DFT (r2SCAN) run on orthorhombic BaRh2SiAs (Cmcm) finished: V/N = 21.2 A^3/atom
DFT (r2SCAN) run on hexagonal Sc3Pt (P63/mmc) finished: V/N = 20.0 A^3/atom
DFT (r2SCAN) run on hexagonal K3Sc3PoSe5 (P-62m) finished: V/N = 27.4 A^3/atom
hybrid DFT (HSE06) run on alpha-SrHPO4 finished: V/N = 12.5 A^3/atom
DFT (r2SCAN) run on monoclinic CoIrGe2 (P21/m) finished: V/N = 14.4 A^3/atom
DFT (r2SCAN) run on orthorhombic MgZnTe2 (Pna21) finished: V/N = 31.2 A^3/atom
DFT (r2SCAN) run on hexagonal Ho5Pt3 (P63/mcm) finished: V/N = 23.1 A^3/atom
DFT (r2SCAN) run on orthorhombic Sc4SiS2 (Cmcm) finished: V/N = 19.3 A^3/atom
DFT (LDA) run on Nb2OsAl3 (P63/mmc) finished: V/N = 15.0 A^3/atom
DFT (r2SCAN) run on hexagonal SrBe3O4 (P6322) finished: V/N = 10.2 A^3/atom; vs observed: SrBe3O4 (P-62c): volume 10.21 Å³/atom (diffraction)
DFT (r2SCAN) run on monoclinic Zn2Te3O8 (C2/c) finished: V/N = 14.8 A^3/atom; vs observed: volume 14.82 Å³/atom (diffraction)
DFT (r2SCAN) run on Er3Zn4Si4 (C2/m) finished: V/N = 18.6 A^3/atom
r2SCAN+U run on monoclinic Ti2WO7 (C2/m) finished: V/N = 12.7 A^3/atom
r2SCAN+rVV10 run on hexagonal Ba2La3Pd9P7 (P-6) finished: V/N = 19.1 A^3/atom
DFT (r2SCAN) run on Hg2CdZnS4 (P-4) finished: V/N = 24.1 A^3/atom
DFT (r2SCAN) run on cubic RaScO3 (Pm-3m) finished: V/N = 15.1 A^3/atom